DFT results

With MACE-MPA-0 (machine-learned potential), we obtain for TaNbCN (Pmm2) (3/3 superlattice) a mean atomic volume of 11.3 A^3/atom. In experiments on K2SeBr6 (Fm-3m), the volume is 30.91 Å³/atom (diffraction). With r2SCAN meta-GGA, we obtain for K2SeBr6 (Fm-3m) a mean atomic volume of 32.1 A^3/atom. With DFT (PBE), we obtain for the hafnium zirconium niobium nitride HfZrNbN3 (P3m1) a mean atomic volume of 11.6 A^3/atom. With Stillinger-Weber (force field), we obtain for HgZnSeS (R3m) (1/1 superlattice) a mean atomic volume of 23.8 A^3/atom. With r2SCAN meta-GGA, we obtain for the hafnium titanium silicide HfTiSi2 (Pmc21) (1/1 superlattice) a mean atomic volume of 15.9 A^3/atom. With WC, we obtain for the Ti-Ru-Ni-Al compound TiRuNiAl (P4mm) a mean atomic volume of 13.2 A^3/atom. Calculations on the magnesium cadmium zinc oxide MgCdZn2O4 (P3m1) (2/2 superlattice) with DFT (PBEsol) yield a mean atomic volume of 12.9 A^3/atom. Calculations on Li6O2BrCl (P4/mmm) (1/1 superlattice) with DFT-LDA yield a mean atomic volume of 11.4 A^3/atom. Calculations on the lutetium gold tin germanide Lu2Au2SnGe (P3m1) (1/1 superlattice) with DFT-LDA yield a mean atomic volume of 20.2 A^3/atom. Calculations on LiBiTiSnO6 (R3) (2/2 superlattice) with DFT (PBEsol) yield a mean atomic volume of 11.9 A^3/atom. Calculations on In6PNAs4 (Pmm2) (2/2 superlattice) with PBE+D3 yield a mean atomic volume of 26.0 A^3/atom. When Sb (R-3m) is measured, the volume is 30.20 Å³/atom (diffraction). With DFT (PBEsol), we obtain for Sb (P6/mmm) a mean atomic volume of 27.9 A^3/atom. With DFT (PBEsol), we obtain for HfTiPdZn (P4/mmm) (2 + 2 superlattice) a mean atomic volume of 16.3 A^3/atom. With DFT (PBEsol), we obtain for ZnHgS2 (P3m1) a mean atomic volume of 22.2 A^3/atom. Calculations on KTlPb2I6 (Amm2) (1 + 1 superlattice) with DFT (PBEsol) yield a mean atomic volume of 40.3 A^3/atom. Experimentally, SiO2 (Fd-3m) has a volume of 15.04 Å³/atom (diffraction). With MACE-MPA-0 (machine-learned potential), we obtain for high cristobalite (SiO2) a mean atomic volume of 17.3 A^3/atom.